DFT results

crystal  symmetry  case  method  result  experiment
intermetallic LaPd4Zn  Cmmm, orthorhombic  -3% (100) biaxial strain  r²SCAN  a 5.743 Å; b-axis lattice constant 8.484 Å; unit-cell parameter c 4.332 Å; density ρ 9.912 g cm⁻³; ⟨d_NN⟩ 2.614 Å; shortest center-to-vertex distance in the Zn coordination polyhedron 2.561 Å  -
intermetallic CaAg3Ga2  Cmmm, orthorhombic  -  r²SCAN  a 5.335 Å; b-axis lattice constant 9.746 Å; unit-cell parameter c 4.501 Å; density ρ 7.140 g cm⁻³; ⟨d_NN⟩ 2.778 Å; average nearest-neighbor distance around Ag (CN = 8) 2.815 Å  -
SrRu2S4O2  C2, monoclinic  -1% (001) biaxial strain  r²SCAN  a 5.782 Å; b-axis lattice constant 10.09 Å; unit-cell parameter c 5.816 Å; density ρ 4.421 g cm⁻³; ⟨d_NN⟩ 2.155 Å; shortest center-to-vertex distance in the Sr coordination polyhedron 2.487 Å  -
intermetallic SrCaAu2Ga2  P-3m1, trigonal  uniaxially strained by -0.75% along [1-100]  r²SCAN  a 4.551 Å; unit-cell parameter c 7.693 Å; density ρ 7.918 g cm⁻³; ⟨d_NN⟩ 2.834 Å; shortest center-to-vertex distance in the Au coordination polyhedron 2.623 Å; largest Au–ligand distance in the first coordination shell 2.639 Å  -
SrAl2O4 (strontium aluminum oxide)  Pnma, orthorhombic  -  r²SCAN  a 9.230 Å; b-axis lattice constant 2.906 Å; unit-cell parameter c 10.60 Å; density ρ 4.803 g cm⁻³; ⟨d_NN⟩ 1.998 Å; shortest center-to-vertex distance in the Sr coordination polyhedron 2.432 Å  -
Ca3Al2O6 (calcium aluminum oxide)  I4/mmm, tetragonal  at a pressure of 6 GPa  HSE06  a 3.612 Å; unit-cell parameter c 18.64 Å; density ρ 3.691 g cm⁻³; ⟨d_NN⟩ 1.936 Å  Ca3Al2O6 (β, Pa-3) at ambient pressure: density = 3.04 g/cm³
HfZrPtS6 (hafnium zirconium platinum sulfide)  P3m1, trigonal  +1.5% (0001) biaxial strain  r2SCAN+D3(BJ)  a 3.663 Å; unit-cell parameter c 16.74 Å; density ρ 5.611 g cm⁻³; ⟨d_NN⟩ 2.508 Å; shortest center-to-vertex distance in the Hf coordination polyhedron 2.547 Å; largest Hf–ligand distance in the first coordination shell 2.548 Å  -
In5P3Sb2  R3m, rhombohedral  -  r²SCAN  a 4.356 Å; unit-cell parameter c 53.61 Å; density ρ 5.149 g cm⁻³; ⟨d_NN⟩ 2.612 Å  -
L12 MnPt3  Pm-3m  +2% biaxial strain in the (111) plane  r²SCAN  a 3.942 Å; density ρ 17.37 g cm⁻³; ⟨d_NN⟩ 2.755 Å; shortest center-to-vertex distance in the Mn coordination polyhedron 2.755 Å; largest Mn–ligand distance in the first coordination shell 2.820 Å; relative change in the (111) interplanar spacing -1.526 %  unstrained MnPt3 (Cu3Au type, Pm-3m): a = 3.89 Å (X-ray diffraction)
La2YO3  P-3m1  -  r²SCAN  a 3.515 Å; unit-cell parameter c 8.957 Å; density ρ 7.186 g cm⁻³; ⟨d_NN⟩ 2.441 Å  -
4H-SiC  P63mc, hexagonal  uniaxially strained by +1.6% along [11-20]  r²SCAN  a 3.082 Å; unit-cell parameter c 10.06 Å; density ρ 3.188 g cm⁻³; ⟨d_NN⟩ 1.885 Å; shortest center-to-vertex distance in the Si coordination polyhedron 1.884 Å; largest Si–ligand distance in the first coordination shell 1.899 Å  unstrained SiC (4H, P63mc): a = 3.08 Å (may contain about 1 at% Al, X-ray diffraction), density = 3.22 g/cm³ (298 K, from lattice parameters)
Ga3AlPAs3  Pmm2, orthorhombic  -  r²SCAN  a 3.972 Å; b-axis lattice constant 7.944 Å; unit-cell parameter c 5.615 Å; density ρ 4.610 g cm⁻³; ⟨d_NN⟩ 2.412 Å; average nearest-neighbor distance around As (CN = 4) 2.448 Å  -
rock salt HfC  -  +2% (111) biaxial strain  r²SCAN  a 4.688 Å; density ρ 12.29 g cm⁻³; ⟨d_NN⟩ 2.344 Å; shortest center-to-vertex distance in the C coordination polyhedron 2.344 Å; largest C–ligand distance in the first coordination shell 2.344 Å; relative change in the (111) interplanar spacing -0.929 %  unstrained HfC (NaCl type, Fm-3m): a = 4.643 Å; unstrained HfC (face-centred cubic, Fm-3m): density = 12.7 g/cm³ (theoretical density)
Ag3NbS2TeSe  Cm, monoclinic  -  r²SCAN  a 8.413 Å; b-axis lattice constant 9.037 Å; unit-cell parameter c 6.166 Å; density ρ 4.875 g cm⁻³; ⟨d_NN⟩ 2.472 Å; angle β between the conventional lattice vectors a and c 93.00 degrees  -
BaZnBO3F  P-6  -  r²SCAN  a 5.062 Å; unit-cell parameter c 4.294 Å; density ρ 4.890 g cm⁻³; ⟨d_NN⟩ 1.770 Å; shortest center-to-vertex distance in the B coordination polyhedron 1.377 Å; largest B–ligand distance in the first coordination shell 1.377 Å  a = 5.066, c = 4.28 Å (diffraction)
B2 PdCu  -  -  r²SCAN  a 2.984 Å; density ρ 10.63 g cm⁻³; ⟨d_NN⟩ 2.584 Å; smallest separation between any palladium atom and another atom 2.584 Å  a = 2.978 Å (polycrystal, X-ray diffraction)
Hg6ZnS2Se5  R3m, rhombohedral  -  r²SCAN  a 4.260 Å; unit-cell parameter c 73.53 Å; density ρ 7.449 g cm⁻³; ⟨d_NN⟩ 2.578 Å  -
Y2In  P63/mmc  -  PBEsol  a 5.328 Å; unit-cell parameter c 6.650 Å; density ρ 5.944 g cm⁻³; ⟨d_NN⟩ 3.159 Å  a = 5.36, c = 6.765 Å (powder)
BaAu2GaGe (barium gold gallium germanide)  I-4m2, tetragonal  -0.75% (110) biaxial strain  r²SCAN  a 4.631 Å; unit-cell parameter c 10.76 Å; density ρ 9.697 g cm⁻³; ⟨d_NN⟩ 2.811 Å; shortest center-to-vertex distance in the Ge coordination polyhedron 2.627 Å; largest Ge–ligand distance in the first coordination shell 2.627 Å  -
MgZr3Ir2NiAl2  Amm2, orthorhombic  -  r²SCAN  a 3.526 Å; b-axis lattice constant 12.30 Å; unit-cell parameter c 7.160 Å; density ρ 8.507 g cm⁻³; ⟨d_NN⟩ 2.611 Å  -
intermetallic Ti4GaSn  P-6m2, hexagonal  -1.5% (11-20) biaxial strain  r²SCAN  a 4.583 Å; unit-cell parameter c 5.469 Å; density ρ 6.264 g cm⁻³; ⟨d_NN⟩ 2.664 Å; shortest center-to-vertex distance in the Ga coordination polyhedron 2.646 Å; largest Ga–ligand distance in the first coordination shell 3.005 Å  -
intermetallic Zr6Ta3Ir2Rh  Cmmm, orthorhombic  +2.25% (100) biaxial strain  PBEsol  a 4.546 Å; b-axis lattice constant 14.27 Å; unit-cell parameter c 6.973 Å; density ρ 11.58 g cm⁻³; ⟨d_NN⟩ 2.834 Å; shortest center-to-vertex distance in the Ta coordination polyhedron 2.929 Å  -
ZnTiN2 (zinc titanium nitride)  I-42d, tetragonal  -  r²SCAN  a 4.576 Å; unit-cell parameter c 9.132 Å; density ρ 4.906 g cm⁻³; ⟨d_NN⟩ 1.952 Å; shortest center-to-vertex distance in the Zn coordination polyhedron 2.042 Å; largest Zn–ligand distance in the first coordination shell 2.042 Å  -
intermetallic Mg2Pb3  R-3m, rhombohedral  -  PBEsol  a 3.481 Å; unit-cell parameter c 38.25 Å; density ρ 8.315 g cm⁻³; ⟨d_NN⟩ 3.183 Å; shortest center-to-vertex distance in the Pb coordination polyhedron 3.172 Å; largest Pb–ligand distance in the first coordination shell 3.502 Å  -
SrCO3  R3m  +0.75% uniaxial strain along [0001]  HSE06  a 5.133 Å; unit-cell parameter c 8.682 Å; density ρ 3.713 g cm⁻³; ⟨d_NN⟩ 1.539 Å; shortest center-to-vertex distance in the Sr coordination polyhedron 2.558 Å; largest Sr–ligand distance in the first coordination shell 2.749 Å  unstrained SrCO3 (strontianite, Pnma): density = 3.73 g/cm³
intermetallic MgPtAl5  P4/mmm, tetragonal  -  r²SCAN  a 4.227 Å; unit-cell parameter c 6.756 Å; density ρ 4.874 g cm⁻³; ⟨d_NN⟩ 2.642 Å  -
Ge7C  Amm2, orthorhombic  -  r²SCAN  a 3.834 Å; b-axis lattice constant 7.666 Å; unit-cell parameter c 10.87 Å; density ρ 5.409 g cm⁻³; ⟨d_NN⟩ 2.239 Å  -
Ag2Sc2S3Se  C2, monoclinic  -2% (001) biaxial strain  r²SCAN  a 12.81 Å; b-axis lattice constant 5.744 Å; unit-cell parameter c 5.982 Å; density ρ 4.036 g cm⁻³; ⟨d_NN⟩ 2.480 Å; shortest center-to-vertex distance in the Se coordination polyhedron 2.561 Å  -
LiMgTeI  R3m, rhombohedral  -  r²SCAN  a 4.557 Å; unit-cell parameter c 22.31 Å; density ρ 3.548 g cm⁻³; ⟨d_NN⟩ 2.762 Å  -
CuCrO2 (copper chromium oxide)  Cmcm, orthorhombic  at a pressure of 1.5 GPa  PBEsol  a 2.946 Å; b-axis lattice constant 4.888 Å; unit-cell parameter c 11.50 Å; density ρ 5.919 g cm⁻³; ⟨d_NN⟩ 1.865 Å; shortest center-to-vertex distance in the O coordination polyhedron 1.832 Å  -
W2B (tungsten boride)  I4/mcm, tetragonal  +1.5% (110) biaxial strain  r²SCAN  a 5.573 Å; unit-cell parameter c 4.828 Å; density ρ 16.77 g cm⁻³; ⟨d_NN⟩ 2.389 Å; shortest center-to-vertex distance in the B coordination polyhedron 2.377 Å; largest B–ligand distance in the first coordination shell 2.414 Å  unstrained W2B (tetragonal, I4/mcm): a = 5.564 Å; unstrained W2B (γ, tetragonal, I4/mcm): density = 17.14 g/cm³
KNa2MgH5 (potassium sodium magnesium hydride)  Immm, orthorhombic  -  r²SCAN  a 3.821 Å; b-axis lattice constant 5.876 Å; unit-cell parameter c 11.14 Å; density ρ 1.519 g cm⁻³; ⟨d_NN⟩ 2.147 Å  -